Task: estimate the PBE0@PBE result for the (0001) surface of SiGe in R-3m (6.5 Å film, hydrogen-capped).
Answer: calculated smallest direct gap 2.669 eV

When bulk MgO (rock-salt, Fm-3m) is measured, the band gap is 7.8 eV (approximate).
Q: What does r²SCAN give for the (110) surface of B1 MgO (d_slab = 6.0 Å)?
A: The calculated smallest direct gap is 2.604 eV.

Task: estimate the optB86b-vdW result for a sheet of Si4H (with F for the outermost H).
Answer: calculated smallest direct gap 1.481 eV

When bulk Sb2Se3 (orthorhombic, Pnma) is measured, the smallest direct gap is 1.17 eV (298 K).
Task: estimate the LDA result for a sheet of Sb2Se3 in Pnma (1 layer).
Answer: calculated smallest direct gap 0.797 eV

Experimentally, bulk Lu2Si2O7 (C2/m) has an optical gap of 7.15 eV (10 K, exciton peak in synchrotron VUV luminescence excitation).
Q: What does PBE0@PBE give for the (110) surface of Lu2Si2O7 in C2/m (15.9 Å film)?
A: The calculated smallest direct gap is 6.706 eV.

Task: estimate the HSE06@PBE result for GaAlTeO6 in #113.
Answer: calculated smallest direct gap 3.002 eV

In experiments on bulk SnO2 (P42/mnm), the band gap is 3.6 eV (300 K, optical).
Q: What does PW91 give for the (100) surface of rutile SnO2 in P42/mnm (7.2 Å film)?
A: The calculated smallest direct gap is 1.298 eV.

In the lab, bulk GaN (zinc-blende, F-43m) shows a band gap of 3.27 eV (approximate value).
Q: What does HSE06@PBE give for the (110) surface of zinc-blende GaN in #216 (d_slab = 7.9 Å)?
A: The calculated smallest direct gap is 2.830 eV.

Task: estimate the GGA-PBE result for the (010) surface of YIn2GaN4 in #8 (d_slab = 5.4 Å).
Answer: calculated smallest direct gap 0.546 eV

When MgSnN2 (alloy, Fm-3m) is measured, the band gap is 2.3 eV.
Q: What does HSE give for MgSnN2 in #160?
A: The calculated smallest direct gap is 0.714 eV.

Q: What does HSE06@PBE give for the (010) surface of HfZrO4 in #59 (d_slab = 5.4 Å)?
A: The calculated smallest direct gap is 4.337 eV.

In experiments on GaAlO3 (alloy, R-3c), the band gap is 6.45 eV (film, XPS energy-loss onset).
Q: What does TPSS give for the (11-20) surface of GaAlO3 in #160 (d_slab = 6.2 Å)?
A: The calculated smallest direct gap is 2.585 eV.

When bulk TiO2 (rutile, P42/mnm) is measured, the smallest direct gap is 3.2 eV.
Q: What does HSE give for the (100) surface of rutile (TiO2) (d_slab = 6.9 Å)?
A: The calculated smallest direct gap is 3.682 eV.

Q: What does RPBE give for the (11-20) surface of GaAlNP in #156 (d_slab = 8.9 Å)?
A: The calculated smallest direct gap is 0.695 eV.

Task: estimate the PBE0@PBE result for a freestanding sheet of In3Se2S in #8 (1-layer).
Answer: calculated smallest direct gap 3.150 eV

Q: What does AM05 give for HfGeO4 in #65?
A: The calculated smallest direct gap is 1.418 eV.

In the lab, bulk SnO (P4/nmm) shows a smallest direct gap of 2.27 eV.
Q: What does HSE06@PBE give for a freestanding sheet of SnO in #31 (1-layer)?
A: The calculated smallest direct gap is 3.656 eV.

As measured, bulk PbSe (rocksalt, Fm-3m) has a smallest direct gap of 0.29 eV (300 K).
Task: estimate the rVV10 result for the (110) surface of rock-salt PbSe in #225 (d_slab = 11.0 Å) (remark: doubtful: the gap is so narrow that the bands may be crossed or inverted).
Answer: calculated smallest direct gap 0.112 eV

Q: What does GGA-PBE give for the (11-20) surface of Li2TaNbO6 in #148 (d_slab = 7.8 Å)?
A: The calculated smallest direct gap is 2.780 eV.

Task: estimate the PBE+D3(BJ) result for AgInI4 in P2/m.
Answer: calculated smallest direct gap 0.862 eV

When Pb2SnSe3 (alloy, Fm-3m) is measured, the band gap is 0.1 eV (film, doped, 2 K, infrared Landau-level magneto-spectroscopy).
Task: estimate the r²SCAN result for the (11-20) surface of Pb2SnSe3 in #164 (d_slab = 8.6 Å).
Answer: calculated smallest direct gap 1.231 eV

Experimentally, bulk GaP (F-43m) has a smallest direct gap of 2.78 eV (298 K, at zone centre).
Task: estimate the HSE06@PBE result for the (110) surface of zinc-blende GaP in #216 (d_slab = 21.1 Å).
Answer: calculated smallest direct gap 2.380 eV

When bulk InS (β, orthorhombic) is measured, the smallest direct gap is 2.58 eV.
Q: What does PBE+D3(BJ) give for a freestanding sheet of InS in #194 (number of layers: 4)?
A: The calculated smallest direct gap is 1.116 eV.

Task: estimate the PBE0@PBE result for the (11-20) surface of BaMgC2O6 in R-3m (10.1 Å film).
Answer: calculated smallest direct gap 6.782 eV

Q: What does PBE+D3(BJ) give for cristobalite-type AlPO4 in #82?
A: The calculated smallest direct gap is 5.647 eV.

Task: estimate the HSE06@PBE result for ilmenite KSbO3.
Answer: calculated smallest direct gap 4.433 eV

Task: estimate the HSE06+D3(BJ) result for MgZnBr4 in #10.
Answer: calculated smallest direct gap 4.688 eV

Measurements on LiI (Fm-3m) find a band gap of 6.1 eV (rock salt, mostly low-temperature values).
Task: estimate the HSE06@PBE result for NaCl-type LiI.
Answer: calculated smallest direct gap 5.182 eV

Measurements on bulk InSe (rhombohedral, R3m) find a smallest direct gap of 1.35 eV.
Q: What does PBE+D3(BJ) give for a freestanding sheet of gamma-InSe in #160 (1-layer)?
A: The calculated smallest direct gap is 1.700 eV.

Q: What does HSE06@PBE give for a freestanding sheet of GeAsSe in #52 (1-layer)?
A: The calculated smallest direct gap is 2.781 eV.

Q: What does HSE give for the (100) surface of NaHS in P21/m (11.3 Å film)?
A: The calculated smallest direct gap is 4.007 eV.

Task: estimate the LAK result for PdSeO3 in P21/m.
Answer: calculated smallest direct gap 1.780 eV